Simulation summary

DFT (PBEsol) predicts that HgSiCl6 in R-3 has a V/N of 22 Å3/atom.

DFT (PBEsol) predicts that MgLa2Co2 in No. 65 has a V/N of 23 Å3/atom.

r2SCAN meta-GGA predicts that GeTiO3 in I4/m has a V/N of 14 Å3/atom.

r2SCAN meta-GGA predicts that double perovskite barium manganese tungstate (remark: not the ground state) has a V/N of 14 Å3/atom.

r2SCAN meta-GGA gives Sc3Zr2N4 in No. 166 a V/N of 13 Å3/atom.

DFT (PBEsol) gives MgGaAlSe2TeS in No. 1 a V/N of 26 Å3/atom.

DFT (PBEsol) predicts that Pb5S2SeTe2 in No. 107 (biaxially strained by +2.4% in the (110) plane) has a V/N of 31 Å3/atom.

DFT (PBEsol) gives scheelite-type lutetium orthovanadate a V/N of 11 Å3/atom. Measurements on LuVO4 (I41/amd) find a volume of 12.80 Å³/atom (298 K, diffraction).

r2SCAN meta-GGA gives Co2PdFe4 in No. 107 (biaxially strained by -1.6% in the (110) plane) a V/N of 12 Å3/atom.

SevenNet-l3i5+D3(BJ) (machine-learned potential) predicts that lanthanum yttrium oxide in No. 146 has a V/N of 16 Å3/atom.

DFT (PBEsol) gives TiMoCo6 in No. 123 (P4/mmm ordered phase, 33% dissimilar pairs) a V/N of 11 Å3/atom.

PET-OMat-S (machine-learned potential) gives NiPtCuAl3 in No. 25 a V/N of 16 Å3/atom.

rVV10 gives C6H2B2Cl2Se4 in No. 2 (P = 2 GPa) a V/N of 17 Å3/atom.

rev-vdW-DF2 gives Zr3S2Se2Te2 in P3m1 a V/N of 26 Å3/atom.

PET-OMAD-S (machine-learned potential) predicts that Y2Pd3ZnSi4 in No. 115 (biaxially strained by -1% in the (001) plane) has a V/N of 17 Å3/atom.

DFT (PBEsol) gives Pd2Pt7AuAg in No. 8 (biaxially strained by +0.5% in the (010) plane) a V/N of 15 Å3/atom.

DFT-LDA gives purple plague (AuAl2) in No. 225 (biaxially strained by -1% in the (111) plane) a V/N of 18 Å3/atom. When unstrained AuAl2 (Fm-3m) is measured, the volume is 18.00 Å³/atom (diffraction).

CHGNet 0.3.0 (machine-learned potential) predicts that HfTaV2O6 in R3 has a V/N of 12 Å3/atom.

PET-OMat-S+D3(BJ) (machine-learned potential) gives tetrafluoromethane in No. 15 a V/N of 14 Å3/atom. When CF4 (C2/c) is measured, the volume is 13.28 Å³/atom (diffraction).

PET-OMAD-S (machine-learned potential) predicts that Sc6InGaN8 in No. 5 has a V/N of 11 Å3/atom.

DFT (PBEsol) gives VPd3 in Pm-3m (-1% biaxial strain in the (001) plane) a V/N of 14 Å3/atom. As measured, unstrained VPd3 (I4/mmm) has a volume of 14.34 Å³/atom (diffraction).

MACE-MPA-0+D3(BJ) (machine-learned potential) predicts that LaZrNO2 in I212121 has a V/N of 14 Å3/atom.

r2SCAN-L predicts that MnIrCoGe in No. 216 has a V/N of 13 Å3/atom.

HSE03 predicts that Zr2MnIr2RhAl2 in P-4m2 has a V/N of 15 Å3/atom.

DFT (PBEsol) predicts that IrPtNi4Si6 in No. 25 has a V/N of 12 Å3/atom.

r2SCAN meta-GGA predicts that Fe2PtPd3Ir2 in No. 47 has a V/N of 14 Å3/atom.

r2SCAN meta-GGA predicts that Lu2Sc6SbAs7 in No. 44 has a V/N of 22 Å3/atom.

MACE-MPA-0 (machine-learned potential) predicts that plutonium in No. 225 (remark: not the ground state) has a V/N of 23 Å3/atom. Measurements on Pu (P21/m) find a volume of 20.03 Å³/atom (diffraction).

HSE12s gives BeCo2Si in P4/mmm a V/N of 9 Å3/atom.

DFT (PBEsol) gives 4H-zinc sulphide (under uniaxial strain of -1% in the [0001] direction) a V/N of 19 Å3/atom. Experiment gives unstrained ZnS (4-layer polytype, P63mc) a volume of 19.81 Å³/atom (diffraction).

r2SCAN meta-GGA gives PdCu4 in No. 84 (biaxially strained by +2.4% in the (001) plane) a V/N of 12 Å3/atom. Experimentally, unstrained PdCu4 (P42/m) has a volume of 12.44 Å³/atom (diffraction).

EAM (force field) predicts that Ti5Co6Ni in No. 71 (P = 1.5 GPa) (remark: doubtful: it relaxed to a cell whose proportions differ from the given one's by over 8%) has a V/N of 13 Å3/atom.